First-principles data

potassium tungsten oxide (K2WO4) (C2/m, no. 12) by r2SCAN meta-GGA -> average volume per atom 18.3 Å³ per atom; vs expt.: volume = 18.36 Å³/atom (diffraction)
matlockite-type BiOCl by HSE06+D3 -> average volume per atom 18.0 Å³ per atom; vs expt.: volume = 18.52 Å³/atom (diffraction)
lutetium titanium oxide (Lu2TiO5) (Cmcm, no. 63) by r2SCAN meta-GGA -> average volume per atom 13.9 Å³ per atom
CuLaOSe (P4/nmm, no. 129) by r2SCAN meta-GGA -> average volume per atom 18.1 Å³ per atom; vs expt.: volume = 18.19 Å³/atom (diffraction)
TiW3 intermetallic (Immm, no. 71) by r2SCAN meta-GGA -> average volume per atom 15.8 Å³ per atom
MgMn2P2O8 (P-1, no. 2) by r2SCAN+U -> average volume per atom 12.1 Å³ per atom
Rh2Au intermetallic (P-3m1, no. 164) by r2SCAN meta-GGA -> average volume per atom 15.0 Å³ per atom
molybdenum iron carbide (Mo3Fe3C) (Fd-3m, no. 227) by r2SCAN meta-GGA -> average volume per atom 12.5 Å³ per atom
Mg2AsN3 (Cmc21, no. 36) by rev-vdW-DF2 -> average volume per atom 12.2 Å³ per atom
Ca3BiI3 (Pm-3m) by HSE06 hybrid DFT -> average volume per atom 37.9 Å³ per atom
MgAu3 intermetallic (P63/mmc, no. 194) by r2SCAN meta-GGA -> average volume per atom 17.3 Å³ per atom; vs expt.: MgAu3 (Cmcm): volume = 16.92 Å³/atom (diffraction)
rhodium selenide (Rh2Se3) (R-3m, no. 166) by r2SCAN+rVV10 -> average volume per atom 18.7 Å³ per atom